Computed values

wurtzite CuI, +1% uniaxial strain parallel to [0001] by DFT (PBE) → lowest q = 0 optical phonon frequency ν_opt (minus sign if imaginary) 41.75 cm^-1
B31 NiSi by DFT (PBEsol) → D_calc 6.098 g cm⁻³, ⟨dNN⟩ 2.265 Å, lattice parameter along the a axis 5.130 Å, b 3.329 Å, c 5.534 Å, mean Ni-site bond distance (CN = 6) 2.332 Å; vs expt.: density = 5.92 g/cm³, a = 5.18, b = 3.34, c = 5.62 Å (diffraction, on the paper's own axes)
B3PAsSb (P3m1) by DFT (PBEsol) → bulk modulus B 133 GPa
fcc Ni by MEAM (force field) → bulk modulus B 188 GPa; vs expt.: bulk modulus = 186 GPa (300 K)
CaMgF4 (Cmmm), +3.6% axial strain along [100] at fixed cross-section by GW (G₀W₀@PBE) → computed lowest direct band-gap energy E_dir 10.35 eV
W4SeS7 (Cm), (100) biaxial strain, ε = -2% by optB88-vdW (remark: doubtful) → average electron effective mass 0.49 m_0
SiO2 (Ima2) by non-SCC DFTB (tight binding) → average volume per atom 16.8 Å3/atom; vs expt.: SiO2 (P3121): volume = 12.56 Å³/atom (diffraction)
BaCaTi2O6 (Fm-3m), (001) biaxial strain, ε = +2.4% by DFT (PBEsol) → D_calc 4.923 g cm⁻³, ⟨dNN⟩ 2.133 Å, shortest bond length from Ba to its first coordination sphere 2.786 Å, longest Ba–neighbour distance in the first coordination sphere 2.838 Å, lattice strain Δd/d0 of the (001) planes -1.413 %
Bi3V3N8 (Pm) by PET-OMat-S (machine-learned potential) → E_f -0.02 eV/atom
D03-ordered Fe3Al, under 10 GPa pressure by r2SCAN meta-GGA (remark: doubtful: the average over energy may be far from the value at the Fermi level itself, and can even change the other way) → DOS within ~0.2 eV of EF 0.915 states/eV per atom, spin polarisation near the Fermi level -61.21 %
Ga3PAs2 (P3m1) by PET-OMat-S (machine-learned potential) → bulk modulus B 64 GPa
Rb2PtGe2 (P-3m1) by DFT (PBE) (remark: without LO-TO splitting) → top zone-centre optical mode 380 cm^-1
CuAl3 (Pm-3m) by MACE-MPA-0 (machine-learned potential) → bulk modulus B 91 GPa
CsCl-type MgAg, under 12 GPa pressure by SCAN → average volume per atom 15.6 Å3/atom; vs expt.: MgAg (Pm-3m) at ambient pressure: volume = 17.64 Å³/atom (diffraction)
SnGe5N8 (R-3m), -2.4% biaxial strain in the (11-20) plane, other dimensions held by r2SCAN meta-GGA → average electron effective mass 0.30 m_0
In2GaSeS3 (P3m1), under 6 GPa pressure by r2SCAN+rVV10 → DOS within ~0.2 eV of EF 0.463 states/eV per atom
CoNiSi2 (Pmn21) by optB88-vdW → E_f -0.46 eV/atom
Nb2AsP (Imm2) by DFT (PBE) → lowest q = 0 optical phonon frequency ν_opt (minus sign if imaginary) 154.4 cm^-1
Zn4SSe2Te (Amm2) by revPBE+D3(BJ) → computed energy band gap 0.90 eV
HfRu2IrO8 (Pmmm) by DFT (PBE) → average volume per atom 11.3 Å3/atom
NaZnAs (P4/nmm), +2.25% biaxial (001) strain at constant perpendicular cell length by SevenNet-l3i5 (machine-learned potential) → lowest q = 0 optical phonon frequency ν_opt (minus sign if imaginary) 80.18 cm^-1
TaNbSiGe (Pmm2) by DFT (PBEsol) → E_f -0.32 eV/atom
Cu3Ge (P-6m2), +1.5% biaxial (0001) strain at constant perpendicular cell length by DFT (PBEsol) → DOS within ~0.2 eV of EF 0.291 states/eV per atom, mean magnitude of the group velocity on the Fermi surface 9.779 10⁵ m/s, direction-averaged in-plane stress σip (positive for tension) 3.954 GPa
TiSi (Cmmm) by DFT (PBEsol) → E_f -0.62 eV/atom; vs expt.: TiSi (Pnma): formation enthalpy = -159 kJ/mol
BaSr2Ti2SnO9 (P3m1), (11-20) biaxial strain, ε = +3% by rSCAN → average electron effective mass 1.51 m_0
Pb3ZrTi2O9 (Pm) by HSE06 hybrid DFT → computed energy band gap 3.31 eV
YGa2AlN4 (P2/m) by DFT-LDA (remark: without LO-TO splitting) → top zone-centre optical mode 711 cm^-1
ZnSiH6 (Imma) by PET-OMat-S (machine-learned potential) → GH 16.47 GPa, E_Hill 40.47 GPa, Poisson's ratio (Hill) 0.228, polycrystalline longitudinal elastic wave velocity vl 5.225 km/s, polycrystalline shear wave velocity 3.101 km/s, elastic Debye temperature θD 445.9 K
W3Mo5 (Cmm2) by PET-OMat-S (machine-learned potential) (remark: without LO-TO splitting) → top zone-centre optical mode 247 cm^-1
Sc2Ga2As3N (I4/mmm) by DFT (PBEsol) → lowest q = 0 optical phonon frequency ν_opt (minus sign if imaginary) -172.3 cm^-1
CdZnMn4O8 (F222), (001) biaxial strain, ε = -1.5% by MACE-MPA-0 (machine-learned potential) (remark: doubtful) → strain energy Es 3.165 meV atom⁻¹, direction-averaged in-plane stress σip (positive for tension) -2.820 GPa
ZrSeTe, free-standing 2D crystal, +0.8% in-plane uniaxial strain perpendicular to the shortest lattice vector by PET-OMat-S (machine-learned potential) → strain energy Es 0.378 meV atom⁻¹, uniaxial stress as force per unit width (positive for tension) 0.345 N/m